DFT results

formula & symmetry & system & theory & remark & calculated band gap [eV] & experiment \\
\hline
PbBa4Te5 & I4/mmm & - & DFT-HSE06 & - & 1.98 & - \\
indium(II) telluride & R-3m & - & HSEsol & - & 0.87 & InTe (I4/mcm): band gap 0.22 eV (polycrystal, optical absorption) \\
IrUSi3 & I4mm & (100) face, 4.1 Å thick & DFT (LDA) & - & 0.00 & bulk IrUSi3 (I4mm): band gap 0 eV (a metal, no gap) \\
La3NiIn3Ge2 & P-62m & (10-10) surface, 19.4 Å film & optPBE-vdW & - & 0.00 & - \\
In2ZnPd3 & P4/mmm & (101) face, 6.0 Å thick & DFT-HSE06 & - & 0.00 & - \\
Hf2TaS3Te3 & Cm & sheet, 1 layer & HSE03 & - & 0.00 & - \\
WTi2ZrN2 & Amm2 & (010) face, 10.4 Å thick & DFT-PBEsol & - & 0.00 & - \\
Sn2AuPdLa & P21/m & - & DFT-HSE06 & - & 0.00 & - \\
ZnSnSSe & P3m1 & - & DFT-HSE06 & - & 1.46 & - \\
GaZn2Y3 & - & thin (110)-oriented layer, about 8 Å thick, with aluminum in place of the outermost gallium & DFT-PBEsol & - & 0.00 & - \\
Pd3CuO & Pm-3m & - & r2SCAN-L & - & 0.00 & - \\
ZnCu2IrSc4 & R-3m & (10-10) face, 6.6 Å thick & N12 & - & 0.00 & - \\
Sc2SiSe & Cmcm & - & r2SCAN+SOC & - & 0.00 & - \\
Al4GaPAs4 & Cm & (010) face, 6.0 Å thick & DFT (LDA) & - & 0.31 & - \\
Sn2S3Se & C2/m & sheet, 1 layer & HSE06+D3 & - & 1.90 & - \\
Cs3Rb2I5 & C2/m & (100) surface, 7.6 Å film & DFT-PBEsol & - & 2.77 & - \\
MgBaGe & P213 & (110) face, 10.2 Å thick & HSE12s & - & 0.49 & - \\
SnGe3SeSTe2 & Pm & - & DFT-PBEsol & - & 0.22 & - \\
Na2KP & Pmmn & (100) face, 4.9 Å thick & TASK & - & 1.02 & - \\
AlNiNO & P4/nmm & (100) face, 3.5 Å thick & DFT-HSE06 & - & 1.19 & - \\
Ni2PtCo3Fe2 & Cmmm & - & DFT-HSE06 & doubtful: the cell isn't fully relaxed & 0.00 & - \\
AlCu2 & Cmcm & (001) face, 6.4 Å thick & mBEEF & - & 0.00 & - \\
InCu2Zr & - & thin (110)-oriented layer, about 9 Å thick, with gold in place of the outermost copper & DFT-r2SCAN & - & 0.00 & - \\
NiZr4P & P4/mcc & (101) face, 6.1 Å thick & DFT-PBEsol & - & 0.00 & - \\